First-principles data

tetragonal VPdNi$_{2}$Ge$_{2}$ [P4mm, No. 99], at 15 GPa / PET-OMAD-S (machine-learned potential) / cell volume per atom 12.2 A^3/atom
sudovikovite (platinum diselenide) / optB88-vdW (remark: without LO-TO splitting) / ω$_{max}$(Γ) 216 cm-1
rhombohedral PbSnSSe [R3m, No. 160], at 1.5 GPa / HSE06 / calculated electronic band gap 0.21 eV
monoclinic Al$_{6}$C$_{3}$TeS$_{2}$ [C2, No. 5] / PBEsol / cell volume per atom 16.3 A^3/atom
tetragonal Sc$_{3}$YAlN$_{5}$ [I4mm, No. 107] / HSE06 / calculated electronic band gap 1.08 eV
rhombohedral boron monoselenide [R$\bar{3}$m, No. 166] / rev-vdW-DF2 / cell volume per atom 16.3 A^3/atom
orthorhombic SrCaPb$_{2}$O$_{6}$ [Pmc2$_{1}$, No. 26] / HSE06 / lowest optical phonon frequency at Γ (imaginary shown as negative) 63.58 cm-1
rhombohedral BaLi$_{4}$As$_{2}$ [R$\bar{3}$m, No. 166] / PET-OMat-S (machine-learned potential) / ΔH$_{f}$ -0.85 eV/atom
tetragonal FeNi$_{3}$ [P4/mmm, No. 123] / MACE-MPA-0 (machine-learned potential) (remark: not the ground state) / ΔH$_{f}$ -0.09 eV/atom
monoclinic ScSb$_{2}$SeS$_{3}$Br [Cm, No. 8] / r2SCAN / volumetric mass density 4.441 g cm⁻³ / ⟨d$_{NN}$⟩ 2.672 Å / unit-cell edge length a 12.77 Å / b 3.785 Å / c lattice constant 9.580 Å / ∠(a, c) of the conventional cell 118.6 °
tetragonal BaBrI [P4/nmm, No. 129] / HSE06 / calculated electronic band gap 4.51 eV; vs expt.: BaBrI (Pnma): optical gap = 5.3 eV (78 K)
orthorhombic KLi$_{2}$Bi [Pmmn, No. 59] / PBEsol / transverse sound velocity v$_{t}$ of the polycrystalline aggregate 1.668 km s⁻¹ / Debye temperature from elastic constants 180.5 K
MnHg3Se4 [P-42m] / HSE06 / magnetization M 0.00 μB/atom
monoclinic K$_{2}$SnBr$_{4}$ [C2/m, No. 12] / rev-vdW-DF2 (remark: doubtful: it relaxed to a cell whose proportions differ from the given one's by over 8%) / cell volume per atom 34.8 A^3/atom
Y3AsBi2 [P-3m1] / r2SCAN / DOS within ~0.2 eV of E$_{F}$ 0.135 states/eV per atom
cubic TiIrBi [F$\bar{4}$3m, No. 216], at 2 GPa / PBEsol / lowest optical phonon frequency at Γ (imaginary shown as negative) 168.6 cm-1